r²SCAN gives Fe2Ni3Cu (P4/mmm, no. 123) a mean density of states in a window of roughly ±0.2 eV centred on E_F of 0.643 states/eV per atom, a spin polarisation in the vicinity of the Fermi level of -57.68 %, a shear modulus (VRH average) of 77.50 GPa, a Hill Young's modulus E_H of 205.0 GPa, a second-order elastic constant C11 of 323.7 GPa and a second-order elastic constant C12 of 82.40 GPa. GGA-PBEsol gives InGa3AlP5 (Imm2, no. 44) (remark: doubtful) a relative permittivity ε_r (electronic contribution, averaged over directions) of 10.31, a lattice thermal conductivity (κ_xx + κ_yy + κ_zz)/3 at 300 K of 31.71 W/m-K, an average lattice thermal conductivity of the isotopically pure crystal at 300 K of 32.57 W/m-K and a direction-averaged n(0) of 3.211. GGA-PBEsol predicts that Al4N3P (P-43m) (+2.25% biaxial strain in the (001) plane, other dimensions held) has a strain energy per atom of 12.88 meV/atom and a mean in-plane normal stress in the tension-positive convention of 7.102 GPa. HSE12s gives CdZn4S3Te2 (R3m, no. 160) (at 4 gigapascals) a lowest optical-branch frequency at the BZ center (negative for an imaginary mode) of 26.13 cm-1. r²SCAN predicts that TiTaN2 (Pmmn, no. 59) has a computed band gap of 0.00 eV. SevenNet-0 (machine-learned potential) gives rock-salt CdSe an average volume per atom of 23.8 Å³/atom. When CdSe (P63mc) is measured, the volume is 28.05 Å³/atom (diffraction). HSE06 predicts that ScTiAl4 (F-43m, no. 216) (remark: without LO-TO splitting) has a top zone-centre optical mode of 520 cm-1. HISS predicts that SnPb2S2I2 (C2/m, no. 12) has a computed band gap of 1.61 eV.